LiC6 [P6/mmm] (+3% biaxial strain in the (0001) plane) was studied in DFT (PBE), where its lowest optical phonon frequency at Γ (imaginary shown as negative) equals 192.8 1/cm.
Within DFT-LDA, rhombohedral K₄ZnBiAs [#160] (+0.5% biaxial strain in the (10-10) plane) is found to have a computed bandgap energy of 0.35 eV.
Within PBE+U, hexagonal Ba₃Rh₂CrO₉ [#194] is found to have a maximum local spin moment of 2.770 Bohr magnetons.
Within PBE+U, monoclinic CoIn₂MnO₆ [#14] is found to have a lattice constant a of 5.179 Å, a b-axis lattice constant of 5.388 Å, a unit cell dimension c of 9.407 Å and a conventional-cell β of 122.8 deg.
Within DFT (PBE), BaSr2Zr3O9 [P-3m1] is found to have a computed bandgap energy of 3.27 eV.
Within DFT-LDA, Al3P2As [Imm2] (+2.4% biaxial strain in the (001) plane, other dimensions held) (remark: without LO-TO splitting) is found to have a highest optical phonon frequency at Γ of 410 1/cm.
monoclinic NbPtTe₄ [#10] was studied in PBE+D3(BJ), where its average of the 3 shortest interatomic distances from the Te site equals 2.754 Å.
Within r²SCAN+D3(BJ), tetragonal ThPt₂Ge₂ [#129] (+2% biaxial strain in the (001) plane) (remark: doubtful) is found to have an E(ε) − E(0) of 7.864 meV per atom.
A7 Sb (started as R-3m) was studied in PBEsol+D3(BJ) (remark: doubtful), where its density of states N(E) averaged over approximately EF ± 0.4 eV equals 0.207 states/eV per atom.
orthorhombic Fe₂Tl [#65] was studied in PET-OMat-S (machine-learned potential) (remark: not the ground state), where its highest Gamma-point phonon wavenumber of the calculated cell equals 239.8 1/cm.
trigonal CaSc₂Si₂O₈ [#165] (on the lattice of CaGa2Si2O8) was studied in PBEsol0, where its computed bandgap energy equals 7.21 eV.
hexagonal ReB₂ (at 1.5 GPa) was studied in SevenNet-l3i5 (machine-learned potential), where its cell volume per atom equals 9.2 A^3/atom. When ReB2 (P63/mmc) at ambient pressure is measured, the volume is 9.08 Å³/atom (diffraction).
monoclinic SnGe₅Se₆ [#6] was studied in DFT (PBEsol), where its lattice constant a equals 4.029 Å, its b-axis lattice constant equals 11.93 Å, its unit cell dimension c equals 5.688 Å, its ρ_calc equals 5.805 g cm⁻³, its mean nearest-neighbor separation equals 2.668 Å and its conventional-cell β equals 91.77 deg.
monoclinic TaNbO₅ [#12] was studied in r2SCAN meta-GGA, where its shortest Ta–X distance (X in the first shell) equals 1.918 Å and its longest Ta–neighbour distance in the first coordination sphere equals 2.169 Å.
Within DFT (PBEsol), Li3Pd [I4/mmm] is found to have a cell volume per atom of 14.2 A^3/atom. Experiment gives Li3Pd (Fm-3m) a volume of 14.80 Å³/atom (diffraction).
Within MACE-MPA-0 (machine-learned potential), cubic SnTe (+1% biaxial strain in the (001) plane) is found to have a cell volume per atom of 33.3 A^3/atom. Experimentally, unstrained SnTe (Fm-3m) has a volume of 31.55 Å³/atom (diffraction).
Within MACE-MPA-0+D3(BJ) (machine-learned potential), rhombohedral CdMgSSe [#160] is found to have a Voigt–Reuss–Hill shear modulus of 13.53 GPa, a VRH Young's modulus of 37.37 GPa, a stiffness matrix element C11 of 77.91 GPa, a stiffness matrix element C12 of 44.11 GPa, a stiffness matrix element C13 of 36.12 GPa and a stiffness matrix element C33 of 80.84 GPa.
Within optB88-vdW, tetragonal PbSb [#123] is found to have a cell volume per atom of 33.4 A^3/atom.
Within BLYP, rhombohedral Ru₄GeSi₃ [#146] (remark: doubtful: the gap is so narrow that the bands may be crossed or inverted) is found to have a computed Eg (direct) of 0.173 eV.
PbSiGe2 [P3m1] (-1.5% biaxial strain in the (0001) plane) was studied in r2SCAN meta-GGA (remark: doubtful: it includes the strain energy of another functional's geometry), where its E(ε) − E(0) equals 0.172 meV per atom.
Within PET-MAD-S 1.6+D3(BJ) (machine-learned potential), rhombohedral GaS [#166] (-1% uniaxial strain along [1-100]) is found to have a cell volume per atom of 21.3 A^3/atom. Experiment gives unstrained GaS (P63/mmc) a volume of 21.57 Å³/atom (diffraction).
Within DFT (PBE), orthorhombic ReCoB [#62] is found to have a total magnetic moment per atom of 0.00 μ_B/atom.
tetragonal Sr₂TiSnO₆ [#87] (+1% uniaxial strain along [001]) was studied in DFT (PBE), where its cell volume per atom equals 13.0 A^3/atom.
InGaZnO4 [R3m] (+1.5% biaxial strain in the (0001) plane, other dimensions held) was studied in r2SCAN meta-GGA (remark: doubtful), where its mh* (harmonic average over directions) equals 1.207 m_e.
Within SevenNet-l3i5 (machine-learned potential), monoclinic Cd₂Zn₂S₃Se [#8] is found to have a Voigt–Reuss–Hill shear modulus of 17.73 GPa, a VRH Young's modulus of 48.18 GPa, a Poisson's ratio (Voigt–Reuss–Hill average) of 0.359, a longitudinal acoustic velocity (polycrystalline average) of 4.191 km/s, a polycrystalline transverse sound velocity of 1.968 km/s and a Debye temperature ΘD from the average sound velocity of 228.4 K.
trigonal BeGeAs₂ [#156] was studied in PBE+D3(BJ) (remark: doubtful: it includes the strain energy of another functional's geometry), where its E_f equals -0.07 eV per atom.
trigonal PbSbAsO₆ [#163] was studied in HSE06@PBE, where its computed Eg (direct) equals 3.585 eV.
orthorhombic HfCoNiSi₂ [#67] was studied in DFT (PBEsol), where its cell volume per atom equals 13.1 A^3/atom.
Within r²SCAN+D3(BJ), hexagonal K₅NaSe₃ [#189] is found to have a computed Eg (direct) of 1.637 eV.
Within PBE+D3(BJ), hexagonal NbPCl [#187] is found to have a cell volume per atom of 18.4 A^3/atom.
tetragonal MnSi₂ [#140] was studied in DFT (PBEsol), where its density of states N(E) averaged over approximately EF ± 0.2 eV equals 0.637 states/eV per atom.
orthorhombic Ga₂SiO₅ [#62] (-3% biaxial strain in the (010) plane, other dimensions held) was studied in DFT (PBE), where its mean nearest-neighbor separation equals 1.706 Å, its shortest Ga–X distance (X in the first shell) equals 1.791 Å and its longest Ga–neighbour distance in the first coordination sphere equals 1.999 Å.